Simulation summary

Crystal  Space group  Method  Result  experiment
ferroelectric TaLiO3  -  HSE06  calculated minimum direct energy gap 5.44 eV  smallest direct gap 4.9 eV (298 K)
cadmium tantalum nitride Cd2TaN3  Cmc21, no. 36  HSE06  calculated minimum direct energy gap 2.95 eV; bandgap calculated with spin–orbit coupling (SOC) 2.23 eV  -
TiZn2GeN4  I-4, no. 82  HSE06  calculated minimum direct energy gap 4.23 eV  -
cesium silver iodide CsAgI2  Cmcm, no. 63  r²SCAN+rVV10  calculated minimum direct energy gap 2.94 eV  -
gadolinium iridium oxide Gd2IrO6  P2/c, no. 13  HSE06  calculated minimum direct energy gap 1.97 eV  -
ZnLaSrSbO6  Pc, no. 7  HSE06  calculated minimum direct energy gap 4.34 eV; bandgap calculated with spin–orbit coupling (SOC) 4.34 eV  -
ZnMo2O4  C2/c  r²SCAN+U  calculated minimum direct energy gap 1.87 eV  -
lithium strontium manganese nitride Li3SrMnN3  R-3, no. 148  HSE06  calculated minimum direct energy gap 2.67 eV  band gap 1.11 eV (powder, diffuse reflectance)